Calculated properties

compound & space group & case & method & remark & result & lab value \\
\hline
alpha-gallium(III) oxide & - & hydrogen at the oxygen position, site fraction 1/24 & HSE & - & calculated largest gap near E$_{F}$ 4.594 eV; calculated highest occupied to lowest unoccupied eigenvalue gap 0.000 eV & undoped Ga2O3 (α, corundum, R-3c): band gap = 5.1 eV \\
CsRb$_{2}$IrO$_{4}$ & I$\bar{4}$m2, no. 119 & sulfur at the oxygen position, site fraction 1/16 & HISS & - & calculated largest gap near E$_{F}$ 2.093 eV; calculated highest occupied to lowest unoccupied eigenvalue gap 2.093 eV; total spin magnetic moment of the cell 8 μB; largest on-site spin moment 0.843 μB & - \\
Mo$_{2}$S$_{3}$Se & R3m, no. 160 & neutral sulfur antisite on the selenium site (site 1 of 2), 36 atoms per supercell & HSEsol & - & calculated largest gap near E$_{F}$ 0.705 eV; calculated highest occupied to lowest unoccupied eigenvalue gap 0.705 eV & Mo2S3Se (alloy, P63/mmc): optical gap = 1.79 eV (1 layer, photoluminescence) \\
Pd3Zn2O8 & C2/m & neutral Pd interstitial, 26-atom cell & GGA-PBEsol & - & calculated largest gap near E$_{F}$ 0.254 eV; calculated highest occupied to lowest unoccupied eigenvalue gap 0.000 eV & - \\
Li2InGaTe4 & I-4 & - & HSE & - & calculated largest gap near E$_{F}$ 2.447 eV; calculated highest occupied to lowest unoccupied eigenvalue gap 2.447 eV & - \\
double perovskite NaCs2SbCl6 & - & neutral Na self-interstitial, supercell of 30 atoms & Hartree-Fock & doubtful & calculated largest gap near E$_{F}$ 8.379 eV & - \\
Th$_{2}$S$_{2}$SeH$_{2}$ & - & isolated sheet & HISS & - & calculated largest gap near E$_{F}$ 4.134 eV; calculated highest occupied to lowest unoccupied eigenvalue gap 4.134 eV & - \\
MgB$_{2}$C$_{2}$ & Pnnm, no. 58 & neutral missing magnesium atom, 60 atoms per supercell & r²SCAN & - & calculated largest gap near E$_{F}$ 1.415 eV; calculated highest occupied to lowest unoccupied eigenvalue gap 0.000 eV & - \\
Na$_{2}$NiVF$_{7}$ & Imma, no. 74 & neutral vanadium antisite on the nickel site, 44 atoms per supercell & GGA-PBEsol & not the ground state; doubtful & calculated largest gap near E$_{F}$ 0.410 eV & - \\
rhombohedral LAO & R$\bar{3}$c, no. 167 & bismuth at the aluminum position, site fraction 1/8 & HSE & - & calculated largest gap near E$_{F}$ 4.216 eV; calculated highest occupied to lowest unoccupied eigenvalue gap 4.216 eV & undoped LaAlO3 (perovskite, R-3c): band gap = 5.6 eV \\
In2Al5Sb7 & I-4m2 & Si substituting for Al (site 3 of 3), 1 in 10 & optB88-vdW & - & calculated largest gap near E$_{F}$ 0.284 eV; calculated highest occupied to lowest unoccupied eigenvalue gap 0.000 eV & - \\
akimotoite (magnesium metasilicate) & R$\bar{3}$, no. 148 & platinum at the silicon position, site fraction 1/8 & HSE & - & calculated largest gap near E$_{F}$ 5.412 eV; calculated highest occupied to lowest unoccupied eigenvalue gap 5.412 eV & undoped MgSiO3 (enstatite, Pbca): band gap = 8.8 eV (300 K, normal-incidence specular reflectance) \\
lead borophosphate & P3$_{1}$21, no. 152 & neutral missing oxygen atom (next to 1 P), 24 atoms per supercell & HSE & - & calculated largest gap near E$_{F}$ 4.598 eV; calculated highest occupied to lowest unoccupied eigenvalue gap 4.598 eV & - \\
Ba2AgSbO6 & I4/m & neutral O vacancy (5-fold site), 50-atom cell & DD-r2SCANH & - & calculated largest gap near E$_{F}$ 1.126 eV; calculated highest occupied to lowest unoccupied eigenvalue gap 0.670 eV & - \\
Ca2MnSnSe4 & P2/m & neutral O interstitial, 32-atom cell & r2SCANh & - & calculated largest gap near E$_{F}$ 1.084 eV; calculated highest occupied to lowest unoccupied eigenvalue gap 0.627 eV; total spin magnetic moment of the cell 20 μB; largest on-site spin moment 4.629 μB & - \\
SrBi$_{2}$O$_{4}$ & C2/m, no. 12 & rhenium at the bismuth position (site 1 of 2), site fraction 1/8 & HSE & - & calculated largest gap near E$_{F}$ 1.681 eV; calculated highest occupied to lowest unoccupied eigenvalue gap 1.100 eV & - \\
tetragonal YOCl & P4/nmm & - & mBJ & - & calculated largest gap near E$_{F}$ 6.144 eV; calculated highest occupied to lowest unoccupied eigenvalue gap 6.144 eV & - \\
Sn$_{2}$Ge$_{3}$SiN$_{8}$ & Imm2, no. 44 & carbon at the germanium position (4-fold site), site fraction 1/6 & GGA-PBEsol & - & calculated largest gap near E$_{F}$ 0.270 eV; calculated highest occupied to lowest unoccupied eigenvalue gap 0.270 eV & - \\
CdTlN3O6 & R3 & - & vdW-DF3-opt1 & - & calculated largest gap near E$_{F}$ 2.127 eV; calculated highest occupied to lowest unoccupied eigenvalue gap 2.127 eV & - \\
thortveitite-type In2Ge2O7 & C2/m & - & evGW@r2SCAN & - & calculated largest gap near E$_{F}$ 4.478 eV; calculated highest occupied to lowest unoccupied eigenvalue gap 4.478 eV & band gap = 4.43 eV \\
Ag$_{4}$TeO$_{4}$S & P2$_{1}$3, no. 198 & gold at the silver position (6-fold site), site fraction 1/16 & HSE & - & calculated largest gap near E$_{F}$ 1.605 eV; calculated highest occupied to lowest unoccupied eigenvalue gap 1.605 eV & - \\
lead(II,IV) oxide & Pbam, no. 55 & - & PBEsol+D3(BJ) & - & calculated largest gap near E$_{F}$ 1.146 eV; calculated highest occupied to lowest unoccupied eigenvalue gap 1.146 eV & Pb3O4 (red lead, P42/mbc): band gap = 2.14 eV \\
zinc silicate-V & Imma, no. 74 & - & BLYP & - & calculated largest gap near E$_{F}$ 2.509 eV; calculated highest occupied to lowest unoccupied eigenvalue gap 2.509 eV & Zn2SiO4 (willemite, R-3): band gap = 5.4 eV \\
HfSnS4 & C2/m & - & DD-r2SCANH+SOC & - & calculated largest gap near E$_{F}$ 1.234 eV; calculated highest occupied to lowest unoccupied eigenvalue gap 1.234 eV & - \\
Sc$_{2}$O$_{2}$ClBr & - & isolated sheet & HSE & - & calculated largest gap near E$_{F}$ 4.815 eV; calculated highest occupied to lowest unoccupied eigenvalue gap 4.815 eV & - \\
Tl2SeBr6 & I4/m & neutral Se vacancy, 36-atom cell & r2SCAN+rVV10 & - & calculated largest gap near E$_{F}$ 1.048 eV; calculated highest occupied to lowest unoccupied eigenvalue gap 1.048 eV & - \\
NiC$_{4}$N$_{2}$H$_{8}$O$_{4}$ & C2/m, no. 12 & chlorine at the oxygen position, site fraction 1/8 & PBE0 & - & calculated largest gap near E$_{F}$ 2.968 eV; calculated highest occupied to lowest unoccupied eigenvalue gap 2.968 eV; total spin magnetic moment of the cell 5 μB; largest on-site spin moment 1.733 μB & - \\
Rb$_{2}$CoSe$_{2}$ & Ibam, no. 72 & manganese at the cobalt position, site fraction 1/6 & PBE0 & not the ground state & calculated largest gap near E$_{F}$ 3.355 eV; calculated highest occupied to lowest unoccupied eigenvalue gap 3.355 eV; total spin magnetic moment of the cell 20 μB; largest on-site spin moment 4.521 μB & - \\
GaAl5P3As3 & Pm & neutral P vacancy (site 2 of 3), 24-atom cell & HSE & - & calculated largest gap near E$_{F}$ 0.935 eV; calculated highest occupied to lowest unoccupied eigenvalue gap 0.000 eV & - \\
hexagonal CsIrS2 & P63/mmc & Cl on the S site (Cl_S), 1/16 substitution & HSE & - & calculated largest gap near E$_{F}$ 1.683 eV; calculated highest occupied to lowest unoccupied eigenvalue gap 0.000 eV & - \\
SnSi4 & C2/c & Bi substituting for Si (site 2 of 4), 1 in 24 & HSE & - & calculated largest gap near E$_{F}$ 0.382 eV; calculated highest occupied to lowest unoccupied eigenvalue gap 0.000 eV & - \\
GaAl$_{5}$PAs$_{5}$ & Pmm2, no. 25 & - & r2SCAN0 & - & calculated largest gap near E$_{F}$ 2.859 eV; calculated highest occupied to lowest unoccupied eigenvalue gap 2.859 eV & - \\